DFT results

Ti2MoN3 [I4/mmm] / PBEsol / cell volume per atom: 9.5 Å^3/atom
In2Sc2YN5 [R-3m] / PBE / cell volume per atom: 12.9 Å^3/atom
MoWS2Se2 [P-6m2], (0001) biaxial strain, ε = -3% / GFN1-xTB (tight binding) / cell volume per atom: 17.3 Å^3/atom
InTh2 [I4/mcm] / PBEsol / cell volume per atom: 29.4 Å^3/atom
In6Se7 [P2_1/m], uniaxial strain ε = +2% along [100] / r²SCAN / cell volume per atom: 26.6 Å^3/atom [measured: unstrained In6Se7 (P21): volume = 25.55 Å³/atom (diffraction)]
rock-salt TiN [Fm-3m] / vdW-DF-C09 / cell volume per atom: 9.4 Å^3/atom [measured: volume = 9.49 Å³/atom (diffraction)]
WC-type MoP, (0001) biaxial strain, ε = +2.4% / SevenNet-l3i5 (machine-learned potential) / cell volume per atom: 15.0 Å^3/atom [measured: unstrained MoP (P-6m2): volume = 14.35 Å³/atom (diffraction)]
Lu3GeN3O2 [Fmm2] / r²SCAN / cell volume per atom: 12.0 Å^3/atom
Ga2AlSb3 [I-4m2] / PBEsol / cell volume per atom: 28.8 Å^3/atom
CuNiCo [P3m1] / LDA / cell volume per atom: 10.3 Å^3/atom
ZrHfCN [R3m], (0001) biaxial strain, ε = -0.75% / PET-OMAD-S (machine-learned potential) / cell volume per atom: 11.9 Å^3/atom
NbTaP2 [P-6m2] / PBE+rVV10L / cell volume per atom: 15.9 Å^3/atom
Au2PdInSn4 [P2/m], -0.75% biaxial strain in the (001) plane / SevenNet-l3i5 (machine-learned potential) / cell volume per atom: 24.4 Å^3/atom
Sn2NiCu2Ag3 [R3m], P = 4 GPa / SevenNet-l3i5 (machine-learned potential) / cell volume per atom: 16.2 Å^3/atom
ZnBeSeTe [P3m1] / PBE+D3(BJ) / cell volume per atom: 22.1 Å^3/atom
RuTiSr2O6 [P4/mmm], (001) biaxial strain, ε = -1.5% / PBEsol / cell volume per atom: 11.6 Å^3/atom